Computed values

With GGA-PBEsol, we obtain for antifluorite K2Se [Fm-3m] a theoretical band gap of 2.11 eV. Calculations on NiSiTa [F-43m] with GGA-PBE yield a theoretical band gap of 0.00 eV. Experimentally, unstrained InN (P63mc) has a volume of 15.39 Å³/atom (diffraction). With r²SCAN, we obtain for InN [F-43m] (-1.5% biaxial strain in the (001) plane) an average volume per atom of 15.4 Å³/atom. With PET-OMAD-S (machine-learned potential), we obtain for MgN2Sn [R3m] a bulk modulus K of 120 GPa. Calculations on O9PbSr2Zr3 [P4/mmm] (pressurized to 4 GPa) with GGA-PBE yield a theoretical direct gap E_g,dir of 3.115 eV. Calculations on Ruddlesden–Popper O10Sr4V3 ((001) biaxial strain, ε = -1%) with SevenNet-l3i5 (machine-learned potential) yield a strain energy per atom of 1.095 meV atom⁻¹ and an average in-plane stress (σ_xx + σ_yy)/2 (tensile > 0) of -1.260 GPa. With GGA-PBEsol, we obtain for InO3Sc [R3m] an elastic stiffness c13 of 88.64 GPa, an elastic stiffness c33 of 257.5 GPa, an elastic stiffness c44 of 56.90 GPa, a Poisson's ratio (Voigt–Reuss–Hill average) of 0.343, a longitudinal sound speed in the polycrystalline material of 6.697 km s⁻¹ and a transverse sound velocity v_t of the polycrystalline aggregate of 3.273 km s⁻¹. Calculations on omeiite (As2Os) with HSEsol yield a theoretical direct gap E_g,dir of 1.605 eV. With GGA-PBE, we obtain for LiNaNbO6Ta [C2] ([001] axis strained uniaxially by -0.5%) (remark: doubtful) an average electron effective mass of 3.17 m_e. Calculations on Mg6Zn2BN [P4/mmm] with PET-OMat-S (machine-learned potential) yield an average volume per atom of 17.3 Å³/atom. With GGA-PBEsol, we obtain for Mn3Na2O8V [R-3m] a DOS near E_F (about ±0.4 eV) of 0.505 states/eV per atom, a spin polarization ratio near the Fermi energy of 2.67 % and a highest spin magnetic moment among all atomic sites of 2.697 Bohr magnetons. With r²SCAN, we obtain for HfN5Nb2Ti2 [R3m] ([11-20] axis strained uniaxially by -3%) a cell length c of 38.47 Å, a ρ of 8.553 g/cm³, an average nearest-neighbour interatomic distance of 2.156 Å, a smallest first-neighbour distance of nitrogen of 2.104 Å, a distance from nitrogen to the furthest atom in its first coordination sphere of 2.233 Å and a mean lateral strain ε_lat of 0.874 %.